Simulation summary

| Crystal | Space group | System | Functional | Remark | Result | measured |
|---|---|---|---|---|---|---|
| Ni₂Co₄TaTi | Pmm2 | - | r2SCAN meta-GGA | doubtful | density of states N(E) averaged over approximately EF ± 0.2 eV 0.427 states/eV per atom; degree of spin polarisation around EF -86.86 %; largest local magnetic moment (spin contribution) 1.175 μB; orbital moment m_orb of the most strongly magnetic element 0.040 μB | - |
| Mn₃Si | P6₃/mmc | keeping the Mn₃Ge lattice | r2SCAN meta-GGA | - | density of states N(E) averaged over approximately EF ± 0.2 eV 0.699 states/eV per atom; degree of spin polarisation around EF -27.26 %; largest local magnetic moment (spin contribution) 3.509 μB | unstrained Mn3Si (D0_3, Fm-3m): ordered moment 1.72 μB (for Mn, 4.2 K, C site) |
| hexagonal SnPt | - | biaxial ε∥ = +1.5%, (11-20) plane | r2SCAN meta-GGA | - | density of states N(E) averaged over approximately EF ± 0.2 eV 0.364 states/eV per atom; Fermi velocity averaged over the Fermi surface 9.781 10⁵ m/s; strain energy Es 5.523 meV atom⁻¹; average in-plane normal stress (+ tensile, − compressive) 2.930 GPa | - |
| CuFr₂Cl₅ | P4/mmm | - | GGA-PBEsol | doubtful: the average over energy may be far from the value at the Fermi level itself, and can even change the other way | density of states N(E) averaged over approximately EF ± 0.2 eV 0.509 states/eV per atom | - |
| D019 Fe3Ga | P63/mmc | -1% uniaxial strain along [0001] | DFT-LDA | - | density of states N(E) averaged over approximately EF ± 0.2 eV 0.877 states/eV per atom; degree of spin polarisation around EF 24.12 %; largest local magnetic moment (spin contribution) 1.972 μB; strain energy Es 1.031 meV atom⁻¹; uniaxial normal stress (compression negative) -3.171 GPa | unstrained Fe3Ga (Fm-3m): ordered moment 1.7 μB (for Fe) |
| Mo₂Lu₂C₃ | C2/m | biaxial ε∥ = +1.5%, (001) plane | r2SCAN meta-GGA | - | density of states N(E) averaged over approximately EF ± 0.2 eV 0.308 states/eV per atom; strain energy Es 6.631 meV atom⁻¹; average in-plane normal stress (+ tensile, − compressive) 5.219 GPa | - |
| Co₅MoTaW | Cm | keeping the WTaMoRu₅ lattice | vdW-DF-C09 | - | density of states N(E) averaged over approximately EF ± 0.2 eV 1.218 states/eV per atom; largest local magnetic moment (spin contribution) 0.002 μB | - |
| Mg₄Eu₃Sr | P4/mmm | - | HSE06 hybrid DFT | - | density of states N(E) averaged over approximately EF ± 0.2 eV 0.747 states/eV per atom; degree of spin polarisation around EF 2.60 %; Hill shear modulus 13.71 GPa; E_VRH 33.51 GPa; single-crystal elastic constant C11 44.20 GPa; single-crystal elastic constant C12 0.97 GPa | - |